First-principles data

r2SCAN run on Ir₂HfGa in I4/mmm, no. 139 finished: imaginary part of the dielectric constant due to interband transitions at 0.5 eV = 1.6, imaginary part of the dielectric constant due to interband transitions at 0.75 eV = 3.2, imaginary part of the dielectric constant due to interband transitions at 1 eV = 5.1, imaginary part of the dielectric constant due to interband transitions at 1.25 eV = 7.2, imaginary part of the dielectric constant due to interband transitions at 1.5 eV = 10, imaginary part of the dielectric constant due to interband transitions at 2 eV = 13
r2SCAN run on C₇H₆ClN₅ in P2₁/c, no. 14 finished: r2SCAN band gap without spin-orbit coupling = 3.79 eV
r2SCAN run on Ba₂CaF₆ in Immm, no. 71 finished: n(Ba 5p) per atom summed over filled states = 5.9, normalized first moment of the occupied Ba 5p projected density of states about the VBM = -8.27 eV, n(F 2p) per atom summed over filled states = 5.8, normalized first moment of the occupied F 2p projected density of states about the VBM = -0.95 eV
r2SCAN+rVV10 run on KTlMgBr₄ in P2₁/m, no. 11 finished: energy separation ΔE to the next valence band = 0.00 eV
r2SCAN+rVV10 run on EuSnP in P4/nmm, no. 129 finished: real part of the dielectric function at 633 nm = 3.4, imaginary part of the dielectric function at 633 nm = 7.8
r2SCAN run on ScMgIr₂ in Fm3̄m, no. 225 (remark: metallic, and in good metals electrons carry most of the heat) finished: electronic thermal conductivity from the Wiedemann–Franz law at 300 K = 210 W/m-K, Pugh's ratio B/G = 2.09, longitudinal speed of sound = 4.80 km s⁻¹, S-wave velocity VS = 2.60 km s⁻¹, mean acoustic wave velocity = 2.90 km s⁻¹, characteristic Debye temperature Θ = 345 K, minimum lattice thermal conductivity κ_min = 0.89 W/m-K
r2SCAN+rVV10 run on K₃GaBi₂ in Ibam, no. 72 finished: calculated Eg (direct) = 0.47 eV, calculated band gap with SOC = 0.06 eV
r2SCAN + spin-orbit coupling run on RaIn₂F₈ in C2/m, no. 12 finished: valence-band spin splitting = 0.00 meV, valence-band spin-splitting coefficient α = 0.00 eV Å, spin-splitting energy ΔE (CB) = 0.00 meV, coefficient α of the linear-in-k spin splitting in the conduction band = 0.00 eV Å
r2SCAN+rVV10 run on ruthenium(III) bromide (RuBr₃) in P6₃/mcm, no. 193 finished: size of the Br NMR quadrupolar coupling CQ = 283 MHz, frequency of the uppermost Br NQR line = 143 MHz
r2SCAN run on Rb₃Ca₂BiO₆ in C2/m, no. 12 finished: size of the Bi NMR quadrupolar coupling CQ = 73.2 MHz, frequency of the uppermost Bi NQR line = 12.2 MHz
r2SCAN run on m-lanthanum niobate finished: shear modulus of elasticity = 39.1 GPa, Young's modulus = 104 GPa, Poisson coefficient = 0.33, theoretical density = 5.85 g/cm³, bulk modulus = 86.4 GPa, elastic anisotropy index Aᵁ = 3.3; vs experiment: density = 5.906 g/cm³ (monoclinic, powder, X-ray density, XRD unit cell), bulk modulus = 111 GPa (high-pressure study to 3.3 GPa)
r2SCAN run on TiPt3Zn2 in P4/mmm (remark: metallic, and in good metals electrons carry most of the heat) finished: Pugh's ratio B/G = 2.51, longitudinal speed of sound = 4.58 km s⁻¹, S-wave velocity VS = 2.34 km s⁻¹, mean acoustic wave velocity = 2.62 km s⁻¹, characteristic Debye temperature Θ = 320 K, minimum lattice thermal conductivity κ_min = 0.86 W/m-K
r2SCAN+rVV10 run on K₃NdHo₂S₆ in C2/m, no. 12 (remark: 4f levels left out) finished: calculated Eg (direct) = 2.96 eV
r2SCAN run on ThRhH₆ in R3̄m, no. 166 finished: reflectance trough wavelength = 700 nm, reflectance at the dip = 15 %
r2SCAN run on Ta₂Mo in I4/mmm, no. 139 finished: real part of the dielectric function at 633 nm = 0.46, imaginary part of the dielectric function at 633 nm = 22
r2SCAN run on Sc₃Mg₄Ag in P4/mmm, no. 123 finished: Mg–Ag nearest-neighbor distance = 2.91 Å, Sc–Mg nearest-neighbor distance = 3.08 Å